Computed values

Q: What does hybrid DFT (HSE06) give for rhombohedral Tl2TaNbO6 in R3?
A: The computed direct band gap is 4.37 eV, the computed band gap with SOC is 3.67 eV, the ρ is 6.30 g/cm3 and the energy relative to competing phases is -6 meV per atom.

Q: What does hybrid DFT (HSE06) give for orthorhombic BiCuVO5 in P212121?
A: The computed direct band gap is 3.41 eV.

Task: estimate the hybrid DFT (HSE06) result for rhombohedral HgAl2Se2 in R-3m.
Answer: computed direct band gap 1.15 eV

Q: What does r2SCAN+rVV10 give for orthorhombic aluminum antimonide in Pnnm?
A: The computed direct band gap is 1.12 eV.
Measurements on AlSb (F-43m) find a smallest direct gap of 2.22 eV (300 K, optical).

Task: estimate the hybrid DFT (HSE06) result for tetragonal FeAl4N5 in I-4.
Answer: computed direct band gap 3.44 eV

Q: What does r2SCAN+rVV10 give for spinel indium zinc sulfide?
A: The computed direct band gap is 2.04 eV.
In experiments on ZnIn2S4 (hexagonal, P63mc), the band gap is 2.4 eV (powder, UV-vis diffuse reflectance).

Q: What does r2SCAN+U give for trigonal LiCr(SeO3)2 in P3?
A: The computed direct band gap is 3.16 eV and the computed band gap with SOC is 3.10 eV.

Task: estimate the hybrid DFT (HSE06) result for monoclinic Li3Ti4PdPt3In3Sn in Cm.
Answer: computed direct band gap 1.23 eV

Task: estimate the HSE06+D3 result for GeSe2 in I41/a.
Answer: computed direct band gap 2.07 eV, computed band gap with SOC 2.00 eV, ρ 4.67 g/cm3 and energy relative to competing phases 39 meV per atom
Experiment gives GeSe2 (P21/c) a band gap of 2.5 eV (crystalline). Experiment gives GeSe2 (amorphous) an optical gap of 2.1 eV (298 K) and a density of 4.22 g/cm³.

Task: estimate the hybrid DFT (HSE06) result for orthorhombic Pb2Ga4SiO10 in Fdd2.
Answer: computed direct band gap 5.27 eV and computed band gap with SOC 4.94 eV

Task: estimate the hybrid DFT (HSE06) result for rhombohedral BeB2O4 in R-3.
Answer: computed direct band gap 9.61 eV

Q: What does DFT (r2SCAN) give for orthorhombic Be3Sn2P4Se in F222?
A: The computed direct band gap is 1.57 eV.